Pa$_2$FeSi$_3$ (Imm2, orthorhombic) was studied in r²SCAN, where its net moment equals 0.00 μB per atom.
Within r²SCAN, InGa3Te6 (Cm) is found to have a net moment of 0.00 μB per atom.
Ti$_2$Ir$_6$B (Fm$\bar{3}$m, cubic) was studied in r²SCAN, where its net moment equals 0.00 μB per atom.
Co2Si-type dinickel germanide was studied in r²SCAN, where its net moment equals 0.00 μB per atom.
Within r²SCAN, K$_2$NiMnO$_4$ (I$\bar{4}$, tetragonal) is found to have a net moment of 0.12 μB per atom.
Within r²SCAN, Sc3Hf8Cu8 (I4/mmm) is found to have a net moment of 0.00 μB per atom.
GdHCl (R-3m) was studied in r2SCAN+rVV10, where its net moment equals 0.00 μB per atom.
Within r²SCAN, BaBeSiO$_4$ (P31c, trigonal) is found to have a net moment of 0.00 μB per atom.
Within r2SCAN+U, LuFe$_2$O$_4$ (R$\bar{3}$m, rhombohedral) is found to have a net moment of 0.00 μB per atom. As measured, LuFe2O4 (R-3m) has a net moment of 0.414 μB/atom (a saturated moment, from the magnetisation).
V$_3$Tc$_2$F$_{15}$ (P1, triclinic) was studied in r2SCAN+U, where its net moment equals 0.10 μB per atom.
Within r2SCAN+U, Ba2CoTaO6 (I4/mmm) is found to have a net moment of 0.00 μB per atom.
NiVReO$_6$ (P4$_2$nm, tetragonal) was studied in r²SCAN, where its net moment equals 0.00 μB per atom.